Formula & Symmetry & System & Theory & Remark & Result & measured \\
\hline
orthorhombic Cu₂Ni & No. 71 & - & PBE & - & mean Fermi speed 4.769 10⁵ m/s & - \\
Pd2In3 & P-3m1 & (0001) surface, 11.3 Å film & SevenNet-l3i5 (machine-learned potential) & - & specific surface energy 0.59 J m-2 & - \\
tetragonal BiGaBa₆O₂ & No. 123 & - & SevenNet-l3i5 (machine-learned potential) & - & bulk modulus 29 GPa & - \\
rhombohedral AlGa₅N₆ & No. 146 & substitutional oxygen on the nitrogen site (ON) (site 4 of 4), x_O = 16.7% & r²SCANh & doubtful & total magnetic moment per cell 0.111 Bohr magnetons; maximum local spin moment 0.013 Bohr magnetons & - \\
C15 Ni₂Sc & - & substitutional hafnium on the scandium site (HfSc), x_Hf = 25% & PBE & doubtful: the average over energy may be far from the value at the Fermi level itself, and can even change the other way & electronic DOS in a window of about ±0.4 eV centered on the Fermi energy 0.759 states/eV per atom & - \\
MnBi2Se2Te2 & R-3m & sheet, 1 layer & LDA & - & electron affinity 4.15 eV & - \\
β-GaInO₃ & - & (1 0 0) surface plane, film 6.4 angstroms in thickness & PBE+D3(BJ) & - & ionization potential 6.84 eV & - \\
trigonal Mn₂P₂As₃Br₃ & No. 157 & - & rev-vdW-DF2 & - & total magnetic moment per atom 0.87 Bohr magnetons per atom & - \\
rock-salt hafnium nitride & No. 225 & (0 0 1) surface plane, film 6.7 angstroms in thickness & PBE & doubtful: it includes the strain energy of another functional's geometry & specific surface energy 1.56 J m-2 & - \\
monoclinic Al₂Ga₂InN₅ & No. 8 & neutral nitrogen vacancy (VN) (next to 3 Ga and 1 In), cell size N_atoms = 30 & WC & doubtful & total magnetic moment per cell 0.938 Bohr magnetons & - \\
rhombohedral Si₅CGe₄ & No. 160 & - & PBEsol & without LO-TO splitting & maximum zone-center phonon frequency (no LO-TO splitting) 732 cm-1 & - \\
RbAuS & Cmcm & (100) surface, 9.9 Å film & PW91 & - & theoretical electronic band gap 1.88 eV & - \\
AgAuCu2In8 & P422 & - & SevenNet-0 (machine-learned potential) & - & shear modulus (VRH average) 3.36 GPa; isotropic Young's modulus in the Voigt–Reuss–Hill (VRH) scheme 9.88 GPa; highest phonon frequency at q = 0 for the cell used in the calculation 154.2 cm-1; excess enthalpy over a mechanical mixture of I422 AgCuIn₄ and I422 AuCuIn₄ -2.619 meV atom⁻¹; VRH Poisson's ratio 0.468 & - \\
LaYAl2O6 & R32 & neutral O vacancy (6-fold site), 40-atom cell, from the pure elements & SevenNet-l3i5 (machine-learned potential) & - & E_f 7.20 eV & - \\
gallium phosphide & - & - & r2SCAN & - & average volume per atom 20.6 Å³ per atom & volume 20.24 Å³/atom (diffraction) \\
rhombohedral BiNbLi₂O₆ & No. 148 & (112̄0) surface plane, film 10.4 angstroms in thickness & HSE06@PBE & - & electron affinity 6.05 eV & - \\
matlockite (PbFCl) & No. 129 & (1 0 0) surface plane, film 10.2 angstroms in thickness & PET-MAD-S 1.6 (machine-learned potential) & - & specific surface energy 0.38 J m-2 & - \\
tetragonal ordered InAs₀.₆Sb₀.₄ & No. 119 & (1 0 0) surface plane, film 6.7 angstroms in thickness & PBE+D4 & doubtful: it includes the strain energy of another functional's geometry & specific surface energy 0.61 J m-2 & - \\
monoclinic ZnMgSi₂N₄ & No. 7 & substitutional oxygen on the nitrogen site (ON) (site 4 of 4), 1 out of 16 & PBEsol & - & lattice parameter along the a axis 5.042 Å; unit cell dimension b 5.277 Å; c lattice constant 8.137 Å; average distance from the dopant site to its 2 nearest neighbors 1.737 Å; change in average atomic volume 1.330 % & - \\
TiMo2RuN2 & Imm2 & W substituting for Mo (site 2 of 2), 10% W & PBEsol & - & electronic DOS in a window of about ±0.4 eV centered on the Fermi energy 0.562 states/eV per atom & - \\
orthorhombic Hg₂GeO₄ & No. 70 & neutral mercury-on-germanium antisite (HgGe), cell size N_atoms = 28 & PBE+D3(BJ) & - & theoretical maximum gap around the Fermi energy 0.241 eV; theoretical ε(lowest unoccupied) − ε(highest occupied) 0.096 eV & - \\
tetragonal CdPtY & No. 107 & (1 1 0) surface plane, film 10.3 angstroms in thickness & PBEsol & - & electronic DOS in a window of about ±0.2 eV centered on the Fermi energy 0.482 states/eV per atom & - \\
orthorhombic ordered BaTe₀.₅S₂.₅ & No. 35 & - & PBEsol0 & - & theoretical electronic band gap 2.54 eV & - \\
tetragonal V₃Ta₂CN₄ & No. 139 & - & PBEsol & - & average volume per atom 9.5 Å³ per atom & - \\